Simulation summary

SrVNiAs$_{2}$ (space group I$\bar{4}$m2)
functional: DFT (PBEsol)
formation energy per atom: -0.72 eV atom⁻¹

As$_{2}$Se$_{3}$ (space group P$\bar{3}$m1), +2.4% equibiaxial strain in (0001)
functional: optB86b-vdW
ΔE vs. the undeformed cell: 9.193 meV per atom
average in-plane stress (tensile positive): 2.559 GPa

Ca2AgO6I (space group R3)
functional: DFT (PBEsol)
length of lattice vector a: 5.724 Å
length of lattice vector c: 15.23 Å
calculated density: 4.739 g cm⁻³
nearest-neighbor distance averaged over all atoms: 2.016 Å
smallest first-neighbour distance of silver: 2.206 Å
largest Ag–ligand distance in the first coordination shell: 2.206 Å

ZrTaRu (space group I4mm)
functional: AM05
ab-plane ρ × λ: 12.52 10⁻¹⁶ Ω m²
ρ$_{0}$ × λ (∥ c): 24.33 10⁻¹⁶ Ω m²

KAl2BiO6 (space group R3), at 8 GPa
functional: GW (G0W0 from HSE06)
calculated VBM–CBM gap: 2.35 eV

Ga$_{3}$Al$_{2}$Bi$_{3}$Sb$_{2}$ (space group C2)
functional: r²SCAN+D4
excess enthalpy over a mechanical mixture of C2 Ga$_{3}$Al$_{2}$Sb$_{5}$ and C2 Ga$_{3}$Al$_{2}$Bi$_{5}$: 6.977 meV per atom

CoBa$_{2}$I$_{6}$ (space group C2/m)
functional: M08-SO
net magnetic moment μ: 0.33 μB per atom

MoFe$_{3}$Si$_{2}$ (space group P4/mmm), -0.8% strain applied along the [001] axis
functional: MACE-MPA-0 (machine-learned potential)
lowest ω$_{opt}$(Γ) (< 0 if imaginary): 99.63 1/cm

Sc$_{2}$InN$_{3}$ (space group Immm), at 5 gigapascals
functional: BEEF-vdW
lowest ω$_{opt}$(Γ) (< 0 if imaginary): 136.9 1/cm

Nb$_{5}$Pt (space group Cmmm)
functional: r2SCAN meta-GGA
volume per atom: 17.4 Å³/atom

SrSiN$_{2}$ (space group I$\bar{4}$2d)
functional: B3PW91
calculated minimum direct band gap: 5.178 eV
experimental value: SrSiN2 (P21/c): band gap = 4.2 eV (powder, diffuse reflectance)

Sc$_{3}$Y$_{2}$GaN$_{6}$ (space group P$\bar{6}$m2)
functional: HSE06 hybrid DFT
calculated minimum direct band gap: 2.371 eV

Al$_{3}$GaC$_{2}$O$_{2}$ (space group Fmm2), +0.8% strain applied along the [010] axis
functional: r2SCAN meta-GGA
remark: without LO-TO splitting
highest Γ-point phonon frequency: 825 1/cm

BaMg$_{2}$O$_{3}$ (space group Immm)
functional: WC
formation energy per atom: -2.87 eV atom⁻¹

normal spinel Mg$_{2}$TiO$_{4}$ (space group Fd$\bar{3}$m)
functional: r2SCAN meta-GGA
mean phonon thermal conductivity κ$_{ph}$ at a temperature of 300 K: 29.22 W/(m K)
mean phonon thermal conductivity κ$_{ph}$ at room temperature, excluding phonon-isotope scattering: 29.93 W/(m K)

Na$_{2}$ScO$_{6}$Cl (space group R$\bar{3}$)
functional: DFT (PBEsol)
remark: doubtful: two programs disagree under PBEsol; without LO-TO splitting
highest Γ-point phonon frequency: 751 1/cm

Y$_{2}$AsSe (space group Pmmn)
functional: HSE06 hybrid DFT
remark: doubtful: it includes the strain energy of another functional's geometry
formation energy per atom: -1.97 eV atom⁻¹

Ba$_{2}$AuAs (space group R$\bar{3}$m)
functional: DFT (PBEsol)
K$_{0}$: 28 GPa

LiZn$_{3}$ (space group P6$_{3}$/mmc)
functional: r²SCAN+SOC
electronic density of states near the Fermi level (within about 0.2 eV): 0.231 states/eV per atom

Tl$_{2}$AlH$_{5}$ (space group P4/mmm)
functional: r2SCAN meta-GGA
lowest ω$_{opt}$(Γ) (< 0 if imaginary): -110.8 1/cm
mean high-frequency relative permittivity: 5.555
long-wavelength index of refraction (isotropic average): 2.357

CsRbNa2BrCl3 (space group Cm)
functional: PBEsol+D3(BJ)
calculated VBM–CBM gap: 4.35 eV

AgAuSn$_{8}$ (space group C222), +2% equibiaxial strain in (100)
functional: PET-OMat-S (machine-learned potential)
lowest ω$_{opt}$(Γ) (< 0 if imaginary): 27.92 1/cm

pyrite-type PbO$_{2}$
functional: r2SCAN meta-GGA
length of lattice vector a: 5.367 Å
calculated density: 10.28 g cm⁻³
nearest-neighbor distance averaged over all atoms: 2.191 Å
mean separation ⟨d⟩ between lead and its 6 closest neighbors: 2.191 Å
experimental value: PbO2 (phase not stated): density = 9.375 g/cm³ (tetragonal)

As$_{2}$SSe$_{2}$ (space group R$\bar{3}$m), +3% biaxial strain parallel to (0001), zero out-of-plane strain
functional: DFT-LDA
remark: without LO-TO splitting
highest Γ-point phonon frequency: 248 1/cm